Simulation summary

When tetragonal YZrGe (P4/nmm) is calculated with PET-OMAD-S (machine-learned potential), the enthalpy of formation is -0.8 eV per atom. We ran r2SCAN on BeSiB (F-43m) and found that its D(E) averaged from about 0.2 eV below to about 0.2 eV above EF is 0.339 states/eV per atom, its average vF is 10.33 10⁵ m/s, its ħω_p (directional average) is 10.27 eV and its direction-averaged ρλ is 5.227 10⁻¹⁶ Ω m². We ran r²SCAN+D3(BJ)-ATM on trigonal Hf3C2O (P-3m1) and found that its enthalpy of formation is -1.7 eV per atom. We ran PBEsol on trigonal ScCu3Ga2O6 (P-3m1) and found that its compression modulus is 158 GPa. When Ag2ZnSiS4 (Pc) is calculated with HSE06, the lowest optical phonon frequency at Γ (imaginary shown as negative) is 37.12 cm^-1. When rhombohedral MgZn2Be3As3H3 (R3) is calculated with PET-OMat-S (machine-learned potential), the ω_max(Γ) of the simulation cell is 1555 cm^-1. We ran PBEsol on tetragonal Mo4Ag (I4/m) (remark: without LO-TO splitting) and found that its maximum zone-center phonon frequency (no LO-TO splitting) is 228 cm^-1. We ran PBEsol on orthorhombic Ca2Ga2O5 (Fmmm) and found that its enthalpy of formation is -2.5 eV per atom. When orthorhombic ordered Al0.5Ga0.5O (Imm2) is calculated with LDA (VWN) (remark: doubtful: it includes the strain energy of another functional's geometry), the mixing energy relative to GaO and AlO in the Immm structure is -52.11 meV/atom. We ran SG4 on triclinic RbTl3Si2Se6 (P1) (remark: doubtful: it includes the strain energy of another functional's geometry) and found that its mixing energy relative to Tl2SiSe3 and Rb2SiSe3 in the P-1 structure is -4.537 meV/atom. When orthorhombic MgHg4STe4 (Imm2) (under uniaxial strain of -3% in the [001] direction) is calculated with MACE-MPA-0 (machine-learned potential), the lowest optical phonon frequency at Γ (imaginary shown as negative) is 17.86 cm^-1. We ran r2SCAN on trigonal CsInW2O8 (P-3m1) (ε_biax = -3% in the (10-10) plane) (remark: without LO-TO splitting) and found that its maximum zone-center phonon frequency (no LO-TO splitting) is 1028 cm^-1. When tetragonal Sr2GeO4 (I4/mmm) (+2% biaxial (001) strain at constant perpendicular cell length) is calculated with PBEsol (remark: without LO-TO splitting), the maximum zone-center phonon frequency (no LO-TO splitting) is 551 cm^-1. When tetragonal InGaAl2N4 (P-42m) is calculated with LDA, the effective mass of electrons is 0.21 m_e. When triclinic RbLi2InBrCl5 (P1) is calculated with PBEsol, the compression modulus is 15 GPa. We ran HSE06 on CsRbH4N2 (Pm) and found that its calculated electronic band gap is 3.4 eV. We ran PET-MAD-S 1.6 (machine-learned potential) on tetragonal LaGe2TaO8 (I-4) and found that its C44 is 39.81 GPa, its VRH Poisson's ratio is 0.349, its speed of sound (longitudinal, polycrystalline) is 6.224 km s⁻¹, its transverse sound velocity vt of the polycrystalline aggregate is 2.996 km s⁻¹ and its Debye temperature (elastic) is 446.9 K. We ran PET-OMat-S (machine-learned potential) on orthorhombic Rb3NaLiI5 (Imm2) and found that its volume per atom is 42 Å3/atom. We ran HSE06 on orthorhombic SbTaO4 (Pnc2) and found that its volume per atom is 14 Å3/atom. As measured, SbTaO4 (Pnna) has a volume of 13.37 Å³/atom (diffraction). We ran HSE06 on tetragonal Mg2AgInSe4 (I-42m) and found that its effective mass of electrons is 0.17 m_e. When monoclinic VF2Cl2 (P2/c) (pressurized to 3 GPa) is calculated with r2SCAN, the magnetic moment per atom is 0.2 Bohr magnetons per atom. When monoclinic InGa3As3Sb (Pm) is calculated with optPBE-vdW, the enthalpy of formation is -0.2 eV per atom. We ran AM05 on RhAl (P42/mmc) and found that its volume per atom is 14 Å3/atom. We ran PBEsol on tetragonal GaNbO4 (I-4) and found that its G_VRH is 16.73 GPa, its isotropic Young's modulus in the Voigt–Reuss–Hill (VRH) scheme is 45.76 GPa, its C44 is 22.26 GPa, its transverse sound velocity vt of the polycrystalline aggregate is 2.580 km s⁻¹ and its Debye temperature (elastic) is 296.2 K.